Computed values

We ran DFT (PBEsol) on CdPt₄Ba in F4̄3m, #216 (at the lattice parameters of BaPt₄In) and found that its lowest Γ-point phonon frequency excluding acoustic modes (imaginary reported as negative) is 62.70 cm⁻¹.

When TiV5W2 in I4/mmm is calculated with DFT-LDA, the average DOS within approximately ±0.2 eV of the Fermi level is 1.452 states/eV per atom.

We ran HSE06+D3 on HgPSeS₂ in C2/m, #12 (remark: without LO-TO splitting) and found that its maximum zone-center phonon frequency (no LO-TO splitting) is 593 cm⁻¹.

When BiLi₄K₂As in Pmm2, #25 is calculated with RS-DDH, the calculated VBM–CBM gap is 1.06 eV.

When Cu₂LiKBr₄ in I222, #23 (uniaxial [010] strain of +0.5%) is calculated with HISS (remark: without LO-TO splitting), the maximum zone-center phonon frequency (no LO-TO splitting) is 309 cm⁻¹.

When AlNiRuNb in F4̄3m, #216 is calculated with HISS, the cell volume per atom is 13.8 Å^3/atom.

We ran DFT (PBEsol) on GaIn₃SeS₃ in Pm, #6 (biaxially strained by -3% in the (001) plane, cell otherwise fixed) (remark: doubtful: it relaxed to a cell whose proportions differ from the given one's by over 8%; without LO-TO splitting) and found that its maximum zone-center phonon frequency (no LO-TO splitting) is 332 cm⁻¹.

We ran GFN1-xTB (tight binding) on Sn₃Ge₂ in Imm2, #44 (at a pressure of 2 GPa) and found that its cell volume per atom is 28.6 Å^3/atom.

We ran AFQMC on BeBa₂N₂ in I4/mmm, #139 and found that its E_coh is 4.216 eV/atom.

We ran HSEsol on Ti2Pt2NiCuAl2 in P-4m2 (-3% uniaxial strain along [001], other dimensions held) and found that its average DOS within approximately ±0.2 eV of the Fermi level is 0.364 states/eV per atom, its E(ε) − E(0) is 8.844 meV/atom and its axial stress under uniaxial loading (tensile positive) is -6.835 GPa.

We ran WC on V₂CaO₄ in Fd3̄m, #227 and found that its largest on-site spin moment is 1.513 Bohr magnetons. In experiments on V2CaO4 (antiferromagnetic low-temperature phase, P21/c), the ordered moment is 1.06 μB (for V, neutron powder diffraction).

When TiYB₄ in Pmmm, #47 (1/1 SL) is calculated with HSE06 hybrid DFT (remark: doubtful: it includes the strain energy of another functional's geometry), the ΔEf is -0.79 eV/atom.